When Ga2Sb4N3As3 [Pmm2] is calculated with hybrid DFT (HSE06) (remark: without LO-TO splitting), the highest optical phonon frequency at Γ is 501 cm-1.

We ran BEEF-vdW on WSnPtS6 [Cm] (remark: doubtful) and found that its density of electronic states g(E) within roughly 0.2 eV on either side of the Fermi level is 0.316 states/eV per atom.

We ran DFT (PBEsol) on InB3AsSb3 [P3m1] (remark: without LO-TO splitting) and found that its highest optical phonon frequency at Γ is 640 cm-1.

We ran DFT (PBEsol) on intermetallic Ta4Cr3 [P6/mmm] ([0001] axis strained by +3.6%, remaining dimensions unchanged) and found that its minimum optical phonon frequency ω_min at the Γ point (imaginary modes negative) is 101.9 cm-1.

We ran DFT (r2SCAN) on intermetallic Sr2Ag3In [Cm] (P = 1 GPa) and found that its first-shell Ag bond distance (max.) is 3.586 angstrom and its volumetric strain is -2.204 %.

We ran SevenNet-l3i5 (machine-learned potential) on Ti2CAs [P63/mmc] (remark: doubtful: it relaxed to a cell whose proportions differ from the given one's by over 8%) and found that its volume is 13.3 Å³/atom.

When PbN3Cl [P2_1/m] is calculated with LAK (remark: doubtful), the direction-averaged hole mass mh (harmonic mean) is 0.881 mₑ.

When magnesium cadmium zinc sulfide (MgCdZn3S5) [R3m] is calculated with DFT (r2SCAN), the formation energy is -1.07 eV/atom.

When ScTiP2 [R-3m] (at 5 GPa) is calculated with MACE-MPA-0 (machine-learned potential), the volume is 16.1 Å³/atom.

We ran HISS on strontium copper oxide (SrCuO2) [Cmcm] and found that its volume is 13.7 Å³/atom.

We ran MACE-MPA-0 (machine-learned potential) on intermetallic Mg2Y [I4/mmm] and found that its volume is 26.0 Å³/atom. Experimentally, Mg2Y (P63/mmc) has a volume of 25.65 Å³/atom (diffraction).

When intermetallic LaYCu4 [F-43m] is calculated with SevenNet-0 (machine-learned potential), the minimum optical phonon frequency ω_min at the Γ point (imaginary modes negative) is 74.24 cm-1.

We ran DFT (PBEsol) on strontium thorium iodide (SrThI6) [R-3] and found that its bulk modulus K is 11 GPa.

When intermetallic Hf3WAl2 [P-3m1] is calculated with v2-sregTM, the density of electronic states g(E) within roughly 0.2 eV on either side of the Fermi level is 0.252 states/eV per atom.

When Mg4SnSe2Te3 [R3m] (+2% (0001) biaxial strain) is calculated with BEEF-vdW, the E_strain is 5.671 meV/atom and the direction-averaged in-plane stress σip (positive for tension) is 1.700 GPa.

We ran SevenNet-0 (machine-learned potential) on Sr2ZnCdO2S2 [Cm] (remark: without LO-TO splitting) and found that its highest optical phonon frequency at Γ is 480 cm-1.

When BaAuIn3 [I4mm] is calculated with DFT (PBEsol) (remark: without LO-TO splitting), the highest optical phonon frequency at Γ is 152 cm-1.

When Sr2CN2F2 [P-3m1] (ε_[1-100] = +1%, uniaxial) is calculated with HISS, the calculated Eg (direct) is 5.546 eV, the E_strain is 0.385 meV/atom and the uniaxial stress σ (positive in tension) is 0.741 GPa.

When barium platinum silicide (BaPtSi3) [I4mm] is calculated with optB88-vdW, the volume is 20.3 Å³/atom.

When SnTl2Se2O8 [R-3m] is calculated with WC, the direction-averaged hole mass mh (harmonic mean) is 3.003 mₑ.

When In5Al2Sb7 [R3m] is calculated with DFT (PBEsol), the formation energy is -0.07 eV/atom.

When intermetallic VWIrPt [Pmmm] is calculated with DFT (r2SCAN), the density of electronic states g(E) within roughly 0.2 eV on either side of the Fermi level is 0.487 states/eV per atom, the average band velocity magnitude at EF is 5.940 10⁵ m/s, the ħω_p (directional average) is 6.138 eV and the bulk resistivity × MFP, directional mean is 8.945 10⁻¹⁶ Ω m².

When palladium nickel germanide (PdNi2Ge4) [R-3m] (+4.5% (0001) biaxial strain) is calculated with DFT (r2SCAN) (remark: without LO-TO splitting), the highest optical phonon frequency at Γ is 266 cm-1.

When Cd3Zn3S2Se4 [Cm] is calculated with HSE12s, the calculated band-gap energy is 2.18 eV.

When intermetallic MnPd5 [P-62m] (shear strain of +4.5% between the [1-100] and [11-20] directions) is calculated with PET-OMat-S (machine-learned potential) (remark: not the ground state; without LO-TO splitting), the highest optical phonon frequency at Γ is 207 cm-1.

When As4O2Se3S [P1] is calculated with r2SCAN+D3(BJ), the electron effective mass is 0.20 mₑ.

When francium molybdenum silver chloride (Fr2MoAgCl6) [Fm-3m] is calculated with DFT (r2SCAN), the minimum optical phonon frequency ω_min at the Γ point (imaginary modes negative) is 42.07 cm-1.

We ran DFT (r2SCAN) on NbAu [P4/mmm] and found that its volume is 17.4 Å³/atom.

We ran DFT (r2SCAN) on yttrium germanide (YGe3) [Cmcm] (ε_[010] = -1%, uniaxial) and found that its volume is 20.6 Å³/atom.

We ran hybrid DFT (HSE06) on Zr4CN3 [R-3m] (shear strain of +4.5% between the [0001] and [1-100] directions) and found that its calculated band-gap energy is 0.00 eV.

When GeAs2Te4 [R-3m] (+1.2% (0001) biaxial strain) is calculated with GW (G₀W₀@r2SCAN) (remark: doubtful), the calculated band-gap energy is 0.35 eV.

We ran DFT (PBEsol) on potassium thallium zinc fluoride (KTlZn2F6) [Fm-3m] and found that its relative permittivity εr (electronic contribution, averaged over directions) is 2.974, its lattice thermal conductivity at 300 K, averaged over x, y and z is 1.559 W m⁻¹ K⁻¹, its lattice thermal conductivity (κxx + κyy + κzz)/3 at 300 K with one isotope per element is 1.563 W m⁻¹ K⁻¹, its n_avg (long-wavelength limit, mean over directions) is 1.724 and its double refraction (ne − no) is 0.000.